Ag1 Pd5 S1 (P4/mmm) by GAM => mean atomic volume 16.6 Å³ per atom
C2 O4 Rb1 S2 Sc1 (P-1) by DFT-r2SCAN => mean atomic volume 18.3 Å³ per atom
Si2 Sn1 (P3m1), biaxial ε_∥ = +3.6%, (0001) plane by DFT-PBEsol => mean atomic volume 25.8 Å³ per atom
ZnVGe (P4/nmm) by DFT (LDA) => mean atomic volume 14.2 Å³ per atom
Au1 Ba2 Cu1 (R3m), +2.4% uniaxial deformation along [1-100] by optB88-vdW => mean atomic volume 38.4 Å³ per atom
Ba2 H8 Pd1 Pt1 (C2/m) by DFT-r2SCAN => mean atomic volume 14.3 Å³ per atom
C1 Mg1 Y1 Zr2 (P4/mmm) by MS-B86bl => mean atomic volume 21.1 Å³ per atom
Cr1 Mo3 (Immm), biaxial ε_∥ = +2%, (001) plane by DFT-PBEsol => mean atomic volume 14.7 Å³ per atom
Hf1 O8 Pb1 Sr4 (P2/m) by MS-B86bl => mean atomic volume 15.7 Å³ per atom
PrInSe2 (Amm2) by PET-OMat-S (machine-learned potential) => mean atomic volume 26.4 Å³ per atom
O4 Se1 Te1 (Pmc2_1) by SevenNet-0+D3(BJ) (machine-learned potential) (remark: doubtful: it relaxed to a cell whose proportions differ from the given one's by over 8%) => mean atomic volume 14.2 Å³ per atom; vs experiment: O4 Se1 Te1 (P1): volume = 15.14 Å³/atom (diffraction)
Al1 Ir1 Os1 Ti1 (F-43m) by vdW-DF => mean atomic volume 14.7 Å³ per atom
Fe1 Ir2 Rh1 (I-4m2), pressurized to 2 GPa by mBEEF => mean atomic volume 13.1 Å³ per atom
Mn1 Zn12 (Im-3) by DFT-HSE06 (remark: doubtful) => mean atomic volume 15.9 Å³ per atom
Ta2Nb3Mn (R-3m) by HSEsol => mean atomic volume 16.8 Å³ per atom
Ag1 F2 Na1 (P2_1/m) by DFT-r2SCAN => mean atomic volume 13.3 Å³ per atom
C1 Na1 P1 (Cc) by PBEsol+D3(BJ) => mean atomic volume 19.0 Å³ per atom
Au1 S2 Y1 (P2/m) by DFT-PBEsol => mean atomic volume 22.4 Å³ per atom
ordered In0.4Ga0.6P0.8Sb0.2 (R3m), biaxial ε_∥ = +1.6%, (0001) plane by PET-MAD-S 1.6 (machine-learned potential) => mean atomic volume 24.7 Å³ per atom
InGaNAs (Pm) by DFT-r2SCAN => mean atomic volume 19.0 Å³ per atom
WTiC2 (Amm2) by DFT-PBEsol => mean atomic volume 10.4 Å³ per atom
B1 In2 La1 Pt2 (P4/mmm) by SOGGA => mean atomic volume 19.0 Å³ per atom
rock-salt barium monotelluride by DFT-PBEsol => mean atomic volume 41.8 Å³ per atom; vs experiment: volume = 42.62 Å³/atom (diffraction)
V2InN (R-3m) by DFT-HSE06 => mean atomic volume 13.0 Å³ per atom
Sr4CdHgAs4 (Cm), -1% biaxial strain in the (001) plane by DFT-r2SCAN => mean atomic volume 28.7 Å³ per atom
Al1 Mn5 (P4/mmm) by DFT-r2SCAN (remark: doubtful) => mean atomic volume 13.1 Å³ per atom
Cu2 Hg1 Se4 Si1 (I-42m) by DFT-PBEsol => mean atomic volume 22.1 Å³ per atom
orthorhombic nickel monogermanide (Pnma), biaxial ε_∥ = -3%, (001) plane by WC => mean atomic volume 13.0 Å³ per atom; vs experiment: unstrained NiGe (Pnma): volume = 13.40 Å³/atom (diffraction)
cadmium diarsenide (CdAs2) (I4_122), -2.25% uniaxial deformation along [110] by PET-OMat-S (machine-learned potential) => mean atomic volume 26.3 Å³ per atom
Mo4B2SnGe (P-6m2) by DFT-HSE06 => mean atomic volume 14.0 Å³ per atom
ordered Mo0.5W0.5SSe (Cm) by BEEF-vdW => mean atomic volume 21.0 Å³ per atom
Al3 As1 P2 (I-4m2), biaxial ε_∥ = +3%, (001) plane by DFT-PBEsol => mean atomic volume 21.8 Å³ per atom